Relaxed structures from a DFT study of Fe on Al's site in AlF3 (R-3c)

They can include metastable forms and reference structures, such as a clean host or a free molecule. Learned potentials proposed many of the starting structures, and made any amorphous part.

A periodic cell (Al15F48Fe, net moment 5 μB), relaxed in DD-RSH-CAM with forces of up to 0.22 eV/Å left:
64
Lattice="-4.884 -8.4593 0 -9.768 0 0 -4.884 -2.8198 -8.323" pbc="T T T"
F -14.385 -9.875 -7.278
F -16.007 -7.983 -7.279
F -11.112 -8.018 -7.306
F -13.559 -7.524 -7.281
F -8.678 -7.457 -7.25
F -7.034 -5.617 -7.306
F -11.153 -3.287 -7.308
F -9.373 -9.804 -7.211
F -11.885 -5.675 -7.248
F -13.569 -3.899 -7.21
F -8.738 -3.79 -7.249
F -6.358 -3.217 -7.213
Al -14.65 -8.459 -6.244
Al -9.761 -8.423 -6.218
Al -12.179 -4.252 -6.217
Al -7.358 -4.243 -6.217
F -15.741 -9.389 -5.203
F -10.853 -9.417 -5.223
F -13.296 -8.939 -5.205
F -14.908 -7.046 -5.207
F -10.099 -7.032 -5.196
F -8.392 -5.23 -5.195
F -10.806 -4.654 -5.195
F -5.949 -4.693 -5.225
F -12.493 -2.806 -5.227
F -8.412 -8.871 -5.145
F -13.24 -5.194 -5.143
F -7.643 -2.851 -5.146
Al -14.65 -5.64 -4.163
Al -9.766 -5.64 -4.163
Al -12.208 -1.41 -4.163
Al -7.324 -1.41 -4.163
F -11.889 -8.428 -3.179
F -6.291 -6.086 -3.182
F -11.119 -2.409 -3.18
F -7.039 -8.473 -3.098
F -13.582 -6.586 -3.1
F -8.726 -6.625 -3.13
F -11.139 -6.049 -3.131
F -9.433 -4.247 -3.129
F -4.623 -4.233 -3.118
F -6.235 -2.34 -3.12
F -8.678 -1.862 -3.102
F -3.79 -1.89 -3.122
Al -12.174 -7.036 -2.108
Al -7.353 -7.027 -2.108
Al -9.771 -2.856 -2.108
Al -4.882 -2.82 -2.082
F -13.174 -8.062 -1.113
F -10.794 -7.49 -1.076
F -5.962 -7.38 -1.116
F -7.646 -5.604 -1.078
F -10.854 -3.822 -1.076
F -10.159 -1.475 -1.115
F -8.379 -7.993 -1.018
F -12.498 -5.662 -1.02
F -5.972 -3.755 -1.044
F -8.419 -3.261 -1.02
F -3.524 -3.296 -1.046
F -5.146 -1.405 -1.048
Al -12.208 -4.23 -0.001
Al -7.324 -4.23 -0.001
Fe -9.766 0 -0.001
Al -4.882 0 -0.001
